Calculated properties

LaAs3O9 (C2221, #20) | PBEsol | theoretical smallest valence-to-conduction band gap at the same k-point 2.985 eV
SiSe2 (I-42d), on the lattice of GeSe2 | PET-OMat-S (machine-learned potential) | Hill shear modulus 11.80 GPa | E_Hill 27.29 GPa | single-crystal elastic constant C11 28.71 GPa | single-crystal elastic constant C12 -3.95 GPa | single-crystal elastic constant C13 11.78 GPa | single-crystal elastic constant C33 29.99 GPa
Si3CGe2 (I-4m2, #119) | optB88-vdW (remark: doubtful) | near-Fermi-level density of states (DOS, window half-width ≈ 0.2 eV) 0.064 states/eV per atom
cuprostibite (dicopper antimonide) | PET-OMAD-S (machine-learned potential) | atomic volume 16 Å³/atom [lab value: volume 16.28 Å³/atom (diffraction)]